Simulation summary

| crystal | symmetry | theory | cell volume per atom [A^3/atom] | lab value |
|---|---|---|---|---|
| LaSF | P-6m2 | hybrid DFT (HSE06) | 19.8 | LaSF (P4/nmm): volume = 19.09 Å³/atom (diffraction) |
| Sr$_2$GeSe$_4$ | Ama2 | DFT (PBEsol) | 28.3 | volume = 28.70 Å³/atom (diffraction) |
| ordered WSe$_{0.5}$S$_{0.25}$Te$_{1.25}$ | Cm | r2SCAN+rVV10 | 23.8 | - |
| La2Pd4P3 | I-4m2 | MACE-MPA-0 (machine-learned potential) | 19.1 | - |
| HfZrN | P2/m | DFT (r2SCAN) | 15.9 | - |
| La$_8$Bi$_2$Sb$_3$AsTe$_2$ | P$\bar{1}$ | DFT (PBEsol) | 33.1 | - |
| FeRh$_4$ZnPb$_2$ | P4/mmm | DFT (r2SCAN) | 15.7 | - |
| Ba2LaRhO6 | Fm-3m | DFT (r2SCAN) | 15.7 | - |
| ordered CaMgSi$_{0.75}$Ge$_{0.25}$ | I4mm | DFT (PBEsol) | 22.9 | - |
| Pt$_4$Ti$_3$PdSi$_2$Ge$_2$ | I4mm | PET-OMat-S (machine-learned potential) | 15.9 | - |
| Co$_2$PdNi | P$\bar{6}$m2 | EAM (force field) | 12.2 | - |
| La$_2$PdN$_2$ | I4/mmm | N12 | 17.4 | - |